DFT results

| compound | space group | system | functional | result | expt. |
|---|---|---|---|---|---|
| orthorhombic ferrous selenide | Cmme, no. 67 | +2.4% (001) biaxial strain, out-of-plane dimension fixed | rev-vdW-DF2 | DOS within ~0.4 eV of E_F 0.647 states/eV per atom; highest spin moment of any atom 1.575 Bohr magnetons; total energy per atom referenced to zero strain 6.981 meV/atom; average in-plane stress (tensile positive) 2.424 GPa | - |
| hexagonal ZrFe6Ge6 | P6/mmm, no. 191 | strained +4.5% in shear between [1-100] and [11-20] | DFT (LDA) | DOS within ~0.4 eV of E_F 1.022 states/eV per atom; spin polarization near the Fermi level -35.68 %; highest spin moment of any atom 1.480 Bohr magnetons | unstrained ZrFe6Ge6 (P6/mmm): ordered moment = 1.96 μB (for Fe, 2 K, powder neutron diffraction) |